{"formula": "L12 niobium trialuminide", "xc": "HSE", "computed band gap [eV]": 0.00, "measured": "NbAl3 (phase not stated): band gap = 0 eV (metallic, no gap)"}
{"formula": "Hf3Ti3GeSi2", "sg": "P-62m", "xc": "GGA-PBEsol", "lowest optical phonon at the zone centre (negative if imaginary) [cm⁻¹]": 115.5}
{"formula": "CuAl2PSe2", "sg": "I-4m2", "case": "in the CuAl2PTe2 lattice", "xc": "HSE", "mean distance to the nearest neighbour [Å]": 2.510, "mean distance from the Se site to its 4 nearest neighbours [Å]": 2.561}
{"formula": "ScGeBiTe4", "case": "isolated sheet, strained +1.5% along both in-plane axes", "xc": "r²SCAN", "hole mass (harmonic mean over directions) [m_e]": 0.549, "energy relative to the unstrained cell [meV/atom]": 3.184, "mean in-plane stress, positive in tension [N/m]": 1.598}
{"formula": "YbBr2 (ytterbium(II) bromide)", "sg": "Pnnm", "xc": "GGA-PBEsol", "remark": "doubtful: two programs disagree under PBEsol", "volume [Å³/atom]": 30.7, "measured": "volume = 33.46 Å³/atom (diffraction)"}
{"formula": "C14H24Ge2", "sg": "C2/m", "xc": "HSE06+D3", "volume [Å³/atom]": 10.0}
{"formula": "In2CrTeO8", "sg": "Cmmm", "xc": "GGA-PBEsol", "formation energy [eV/atom]": -1.51}
{"formula": "Mg2SiO4", "sg": "P-3m1", "case": "-1.6% biaxial strain in the (0001) plane", "xc": "r²SCAN", "hole mass (harmonic mean over directions) [m_e]": 3.494, "energy relative to the unstrained cell [meV/atom]": 4.779, "mean in-plane stress, positive in tension [GPa]": -4.326}
{"formula": "CoPt2Cu3", "sg": "Pmmm", "case": "+1% (001) biaxial strain", "xc": "DFT-LDA", "remark": "doubtful", "magnetocrystalline anisotropy (positive for an easy axis) [meV/atom]": 0.080, "magnetocrystalline anisotropy per volume (positive for an easy axis) [MJ/m³]": 1.039}
{"formula": "Ga2Al4AsP5", "sg": "P3m1", "xc": "GGA-PBEsol", "elastic constant C13 [GPa]": 43.00, "elastic constant C33 [GPa]": 166.2, "elastic constant C44 [GPa]": 40.81, "Poisson's ratio (Hill average)": 0.264, "Vickers hardness (empirical estimate) [GPa]": 7.056, "longitudinal speed of sound in a polycrystal [km/s]": 6.769}
{"formula": "V2Se3", "sg": "C2/m", "case": "+0.8% strain applied along the [010] axis", "xc": "r²SCAN+D3(BJ)", "remark": "doubtful: the average over energy may be far from the value at the Fermi level itself, and can even change the other way", "density of states within about 0.2 eV of the Fermi level [states/eV per atom]": 0.380}
{"formula": "1T-VSe2", "sg": "P-3m1", "case": "at 1.5 GPa", "xc": "r²SCAN+D3(BJ)", "volume [Å³/atom]": 19.6}
{"formula": "Pt3Mn4", "sg": "R3", "case": "at 5 GPa", "xc": "GGA-PBEsol", "remark": "not the ground state; doubtful: the cells may be in different spin or electronic states, so their differences needn't come from the stated change", "density of states within about 0.2 eV of the Fermi level [states/eV per atom]": 1.075, "spin polarisation near the Fermi level [%]": 6.39, "largest spin moment on one atom [μB]": 2.948}
{"formula": "HfZr4Zn5", "sg": "P4/mmm", "case": "+0.8% strain applied along the [100] axis", "xc": "HSEsol+SOC", "computed band gap [eV]": 0.00}
{"formula": "TeSe3O", "sg": "P1", "xc": "GGA-PBEsol", "computed smallest direct gap [eV]": 1.204}
{"formula": "Sc3AlO", "sg": "Pm-3m", "xc": "r²SCAN", "lattice constant a [Å]": 4.381, "density [g/cm³]": 3.513, "mean distance to the nearest neighbour [Å]": 2.372, "shortest distance from O to its first shell of neighbours [Å]": 2.190, "longest distance from O to its first shell of neighbours [Å]": 2.190}
{"formula": "ZrS (zirconium monosulfide)", "sg": "P4/nmm", "case": "uniaxially strained by +2% along [100], zero transverse strain", "xc": "GGA-PBEsol", "density of states within about 0.2 eV of the Fermi level [states/eV per atom]": 0.664, "mean Fermi velocity [10⁵ m/s]": 5.073, "energy relative to the unstrained cell [meV/atom]": 4.355, "uniaxial stress, positive in tension [GPa]": 4.068}
{"formula": "COSe", "sg": "R3m", "xc": "rVV10", "computed band gap [eV]": 3.58}
{"formula": "Si2HCl5", "sg": "P21/c", "case": "+3.6% uniaxial strain along [001], other dimensions held", "xc": "HSE06+D3", "mean distance to the nearest neighbour [Å]": 1.894, "shortest distance from Cl to its first shell of neighbours [Å]": 2.031, "longest distance from Cl to its first shell of neighbours [Å]": 2.038}
{"formula": "Ti3Ag3Pd2", "sg": "R-3m", "xc": "EAM (force field)", "volume [Å³/atom]": 17.0}
{"formula": "B2NSb", "case": "isolated sheet, strained +0.75% along both in-plane axes", "xc": "PET-MAD-S 1.6 (machine-learned potential)", "energy relative to the unstrained cell [meV/atom]": 1.145, "mean in-plane stress, positive in tension [N/m]": 0.739}
{"formula": "Na2SiMoN4", "sg": "I-4", "xc": "GGA-PBEsol", "mean electron effective mass [m_e]": 1.51}
{"formula": "Ba3SiO", "sg": "Pm-3m", "xc": "GGA-PBEsol", "formation energy [eV/atom]": -1.27}
{"formula": "HfWSe4", "sg": "P2/m", "xc": "rVV10", "volume [Å³/atom]": 23.2}
{"formula": "Rb2MnBr4", "sg": "Fmmm", "case": "-1% strain applied along the [001] axis", "xc": "GGA-PBEsol", "remark": "doubtful", "mean electron effective mass [m_e]": 4.71}
{"formula": "Mg2Zr2Mn", "sg": "I4/mmm", "xc": "CHGNet 0.3.0 (machine-learned potential)", "volume [Å³/atom]": 20.5}
{"formula": "MnAl2HfO6", "sg": "R3", "xc": "HISS", "remark": "not the ground state", "computed band gap [eV]": 6.00}
{"formula": "Y2Mn2Ga2B", "sg": "C2/m", "case": "-0.5% (100) biaxial strain", "xc": "SOGGA", "density of states within about 0.2 eV of the Fermi level [states/eV per atom]": 0.620}
{"formula": "MgHg4S5", "sg": "P3m1", "case": "P3m1 ordered phase, 20% dissimilar pairs", "xc": "r²SCAN", "volume [Å³/atom]": 25.5}
{"formula": "LaGaO3 (lanthanum gallate)", "sg": "Imma", "xc": "LAK", "remark": "doubtful: it includes the strain energy of another functional's geometry", "formation energy [eV/atom]": -3.05}
{"formula": "Sr2PtAuGa12", "sg": "I4/mmm", "case": "+3% (100) biaxial strain", "xc": "HSE", "volume [Å³/atom]": 20.7}
{"formula": "Ti2SiGeO8", "sg": "Pmma", "xc": "mBJ", "mean electron effective mass [m_e]": 1.01}